Experiment gives unstrained InP (zinc blende (B3), F-43m) a highest zone-centre phonon of 306.9 cm⁻¹ (confocal micro-Raman). GGA-PBEsol gives InP (ε_biax = -2% in the (001) plane) (remark: without LO-TO splitting) a maximum zone-center phonon frequency (no LO-TO splitting) of 310 cm^-1. As measured, Cr (Im-3m) has a = 2.885 Å (α, cI2, 298 K) and a density of 7.19 g/cm³ (bcc, 293 K). GGA-PBEsol gives alpha-Cr a lattice constant a of 2.818 Å, a mass per unit volume of 7.718 g cm⁻³ and an average nearest-neighbour interatomic distance of 2.440 Å. optB88-vdW gives Ti2SiGe (C2/m) an E_f of -0.43 eV/atom. MEAM (force field) gives LiMg (P-6m2) (+0.75% biaxial strain in the (10-10) plane) a lowest q = 0 optical phonon frequency ν_opt (minus sign if imaginary) of 87.83 cm^-1. As measured, unstrained GaAs (F-43m) has a highest zone-centre phonon of 269.1 cm⁻¹ (polycrystal, 295 K, micro-Raman). LDA predicts that GaAs (ε_biax = -2% in the (001) plane) (remark: without LO-TO splitting) has a maximum zone-center phonon frequency (no LO-TO splitting) of 278 cm^-1. HSE06@PBE gives SnZrHfGeO8 (Pm) (uniaxially strained by -1.5% along [001], zero transverse strain) a calculated band gap of 4.01 eV. GGA-PBE predicts that Al2AsSb (P3m1) has a lowest q = 0 optical phonon frequency ν_opt (minus sign if imaginary) of 58.09 cm^-1. Measurements on TeO2 (P41212) find a volume of 14.66 Å³/atom (diffraction). WC gives alpha-TeO2 a volume of 14.4 Å³ per atom. In the lab, Li2Te (Fm-3m) at ambient pressure shows a volume of 22.93 Å³/atom (diffraction). r²SCAN predicts that antifluorite Li2Te (at a pressure of 0.5 GPa) has a volume of 22.5 Å³ per atom. PBE+U gives MnRb2C2O6 (Fdd2) a volume of 17.7 Å³ per atom. Experiment gives Ga2Au (Fm-3m) a = 6.08 Å (fluorite, 298 K). LDA predicts that fluorite-type Ga2Au has a lattice constant a of 6.028 Å, a mass per unit volume of 10.20 g cm⁻³ and an average nearest-neighbour interatomic distance of 2.610 Å. MACE-MPA-0 (machine-learned potential) predicts that TiIn2MgO6 (P4/mmm) has a volume of 12.1 Å³ per atom.